DFT results

Compound; Symmetry; Case; observed; Theory; Remark; Result
Zn2MgTe3 (100); Imm2, no. 44; 8.7 Å film; -; DFT (PBEsol); -; E_vac − E_VBM 5.42 eV
CoB; Cmcm; (010) surface, 10.7 Å film; -; DFT (PBEsol); -; average DOS within approximately ±0.2 eV of the Fermi level 0.527 states/eV per atom
Sb4Se3Te3; P2/m, no. 10; isolated sheet, 1 layer; -; r2SCAN meta-GGA; -; E_vac − E_VBM 5.13 eV
H2CrO2; Cmc21, no. 36; isolated sheet, 1 layer; -; r2SCAN+rVV10; not the ground state; largest on-site spin moment 2.963 μ_B
In2Fe9GeC3; P-3m1, no. 164; -; -; LAK; doubtful: it includes the strain energy of another functional's geometry; formation energy per atom 0.46 eV per atom
GeSi5N8; I-4, no. 82; neutral N vacancy (next to 3 Si), 28-atom cell; -; DFT (PBEsol); doubtful; "M_tot per cell 0.485 μ_B; largest on-site spin moment 0.077 μ_B"
In3Al2As3Sb2; Cm; neutral Al vacancy (next to 3 As and 1 Sb), 30-atom cell; -; HSEsol; -; calculated energy gap between occupied and unoccupied states 0.000 eV
HfVS4; P2/m, no. 10; -; -; r2SCAN+rVV10; -; "average DOS within approximately ±0.2 eV of the Fermi level 0.341 states/eV per atom; near-EF spin polarization 88.08 %; largest on-site spin moment 1.143 μ_B"
Ba2Li2CS; P-6m2; (11-20) surface, 8.3 Å film; -; DFT-LDA; -; calculated minimum direct energy gap 0.152 eV
C15 Zn2Mg; Fd-3m, no. 227; neutral Mg vacancy, 24-atom cell; -; DFT (PBEsol); -; "average displacement of first-nearest-neighbor atoms away from the defect site -0.028 Å; maximum host-atom displacement Δr_max 0.150 Å"
4H-SiC; P63mc; In substituting for Si (site 2 of 2), 1 in 16; -; DFT-LDA; doubtful: it includes the strain energy of another functional's geometry; substitution energy E_sub 4.47 eV
MoN; P63/mmc; neutral Mo vacancy (site 1 of 2), under -0.8% of biaxial strain in the (0001) plane, 32-atom cell; -; DFT (PBEsol); -; "average displacement of first-nearest-neighbor atoms away from the defect site 0.021 Å; maximum host-atom displacement Δr_max 0.163 Å"
TaHfSi (010); Ima2, no. 46; 9.5 Å film; -; DFT (PBEsol); -; specific surface energy 3.19 J m-2
2H-WTe2; P63/mmc; sheet, 4 layers; WTe2 (1T' monolayer, Pmn21): band gap = 0.06 eV (monolayer, film, ARPES); DFT-LDA; -; calculated energy gap 0.86 eV
Pb3S2Se (110); I4/mmm, no. 139; 6.1 Å film; -; HSE06@PBE; -; E_vac − E_VBM 4.81 eV
1T-germanium(II) iodide; -; isolated sheet, 4 layers; -; rev-vdW-DF2; -; me* 0.21 m_0